Simulation summary

Within PET-OMAD-S+D3(BJ) (machine-learned potential), GeSiO4 (Cmmm) (remark: without LO-TO splitting) is found to have a highest-frequency Γ mode without LO–TO splitting of 877 cm⁻¹.
HfTiPd (P4/nmm) (in the HfTiCu lattice) was studied in HSE06 (remark: without LO-TO splitting), where its highest-frequency Γ mode without LO–TO splitting equals 322 cm⁻¹.
Within rVV10, 1T-titanium disulfide (P-3m1) (+3.38% shear, axes [11-20] and [1-100]) (remark: without LO-TO splitting) is found to have a highest-frequency Γ mode without LO–TO splitting of 349 cm⁻¹.
Within PBEsol, MnAl5 (P-62m) (+1.5% equibiaxial strain in (0001)) (remark: without LO-TO splitting) is found to have a highest-frequency Γ mode without LO–TO splitting of 407 cm⁻¹.
K2HgSnSe4 (I-42m) (-3% biaxial strain in the (001) plane) was studied in r²SCAN (remark: without LO-TO splitting), where its highest-frequency Γ mode without LO–TO splitting equals 241 cm⁻¹.
Within PET-OMAD-S (machine-learned potential), SrMg2H6 (P4/mmm) (remark: without LO-TO splitting) is found to have a highest-frequency Γ mode without LO–TO splitting of 1750 cm⁻¹.
Si2CGe (Fmm2) (-2.4% [001] uniaxial strain) was studied in PBEsol (remark: without LO-TO splitting), where its highest-frequency Γ mode without LO–TO splitting equals 692 cm⁻¹.
B5N3PAs (Imm2) (+1.5% shear strain between [001] and [100]) was studied in PBEsol (remark: without LO-TO splitting), where its highest-frequency Γ mode without LO–TO splitting equals 1022 cm⁻¹.
K2CdGeS4 (C2) was studied in r2SCAN+D3(BJ) (remark: without LO-TO splitting), where its highest-frequency Γ mode without LO–TO splitting equals 390 cm⁻¹.
La6Sb3Se2S (C2/m) (+1.5% [010] uniaxial strain) was studied in CHGNet 0.3.0 (machine-learned potential) (remark: without LO-TO splitting), where its highest-frequency Γ mode without LO–TO splitting equals 166 cm⁻¹.
Within HISS, Mg5S4Te (I-4m2) (remark: without LO-TO splitting) is found to have a highest-frequency Γ mode without LO–TO splitting of 399 cm⁻¹.
vanadium diboride (R-3m) was studied in PBEsol (remark: without LO-TO splitting), where its highest-frequency Γ mode without LO–TO splitting equals 733 cm⁻¹.
ZrCoNiSi2 (I-4m2) (-2% [001] uniaxial strain) was studied in HSE06 (remark: without LO-TO splitting), where its highest-frequency Γ mode without LO–TO splitting equals 507 cm⁻¹.
Within PBEsol, silver indium telluride (P-4m2) (remark: without LO-TO splitting) is found to have a highest-frequency Γ mode without LO–TO splitting of 170 cm⁻¹. When AgInTe2 (I-42d) is measured, the highest zone-centre phonon is 168 cm⁻¹ (far-infrared reflectivity).
Within PBEsol, Ta3Nb2Rh (P4/mmm) (remark: without LO-TO splitting) is found to have a highest-frequency Γ mode without LO–TO splitting of 227 cm⁻¹.
Mg3Zn2O5 (R-3m) (pressure: 2 GPa) was studied in PBEsol (remark: without LO-TO splitting), where its highest-frequency Γ mode without LO–TO splitting equals 654 cm⁻¹.
Within PBEsol, TiNbCr4 (F-43m) (remark: without LO-TO splitting) is found to have a highest-frequency Γ mode without LO–TO splitting of 427 cm⁻¹.
Within r2SCAN+rVV10, AlSiTe3 (P-31m) (on the lattice of InSiTe3) (remark: without LO-TO splitting) is found to have a highest-frequency Γ mode without LO–TO splitting of 500 cm⁻¹.
Within PBEsol, MoIr5 (Cmmm) (pressure: 16 GPa) (remark: without LO-TO splitting) is found to have a highest-frequency Γ mode without LO–TO splitting of 251 cm⁻¹.
Mg2GeSiP4 (I-4) (in the Mg2SnSiP4 lattice) was studied in HSE06 (remark: without LO-TO splitting), where its highest-frequency Γ mode without LO–TO splitting equals 440 cm⁻¹.
Within HISS, Mn2CoIn (F-43m) (remark: not the ground state; doubtful; without LO-TO splitting) is found to have a highest-frequency Γ mode without LO–TO splitting of 210 cm⁻¹.
LaHBrI (R3m) (pressure: 2 GPa) was studied in vdW-DF-cx (remark: without LO-TO splitting), where its highest-frequency Γ mode without LO–TO splitting equals 1052 cm⁻¹.
Within PET-OMat-S (machine-learned potential), L12 VPt3 (remark: without LO-TO splitting) is found to have a highest-frequency Γ mode without LO–TO splitting of 174 cm⁻¹.
Within PBEsol, In2Ga3N5 (I-4m2) (remark: without LO-TO splitting) is found to have a highest-frequency Γ mode without LO–TO splitting of 650 cm⁻¹.
Within PBEsol, Rh3Ga (Pm-3m) (remark: without LO-TO splitting) is found to have a highest-frequency Γ mode without LO–TO splitting of 231 cm⁻¹.
SbInF6 (R-3) was studied in PET-MAD-S 1.6+D3(BJ) (machine-learned potential) (remark: without LO-TO splitting), where its highest-frequency Γ mode without LO–TO splitting equals 533 cm⁻¹.
C3FN (P2_1/m) was studied in HSE06+D3 (remark: without LO-TO splitting), where its highest-frequency Γ mode without LO–TO splitting equals 2485 cm⁻¹.
CdHg2ZnS4 (Cm) (-1.5% strain along [100], no Poisson relaxation) was studied in HSE06 (remark: without LO-TO splitting), where its highest-frequency Γ mode without LO–TO splitting equals 319 cm⁻¹.
GdSc3In2N6 (P3m1) was studied in PET-OMat-S (machine-learned potential) (remark: without LO-TO splitting), where its highest-frequency Γ mode without LO–TO splitting equals 599 cm⁻¹.
Within PBEsol, In2Al2NP3 (Pmm2) (+1.5% [010] uniaxial strain) (remark: without LO-TO splitting) is found to have a highest-frequency Γ mode without LO–TO splitting of 638 cm⁻¹.
Within r²SCAN, HfTiPd2W2 (Imm2) (+0.75% uniaxial strain along [010]) (remark: without LO-TO splitting) is found to have a highest-frequency Γ mode without LO–TO splitting of 287 cm⁻¹.
SrCa3Ge4 (Cm) (-2% [100] uniaxial strain) was studied in r²SCAN (remark: without LO-TO splitting), where its highest-frequency Γ mode without LO–TO splitting equals 213 cm⁻¹.